Computed values

[r²SCAN] AgSnBi (P-43m, cubic): volume = 27 Å³ per atom
[r²SCAN] Mg4Sc6HfZr (I4/mmm), -1% biaxial strain in the (001) plane: volume = 23 Å³ per atom
[rev-vdW-DF2] CdSbO2F (P2_1/m, monoclinic), +2% uniaxial strain along [010]: volume = 16 Å³ per atom
[rVV10] C6H10Cl4N4Pt (P-1), at 1.5 GPa: volume = 11 Å³ per atom; vs measured: C6H10Cl4N4Pt (P-1) at ambient pressure: volume 12.77 Å³/atom (293 K, diffraction)
[MS1] Fe5Sn (P4/mmm, tetragonal): volume = 13 Å³ per atom
[r²SCAN] Al3Se2 (R-3m): volume = 20 Å³ per atom
[OFR2] MnFeSi2 (Fm-3m, cubic): volume = 10 Å³ per atom
[r²SCAN] NbNi (Pmma, orthorhombic), +1.2% uniaxial strain along [001]: volume = 14 Å³ per atom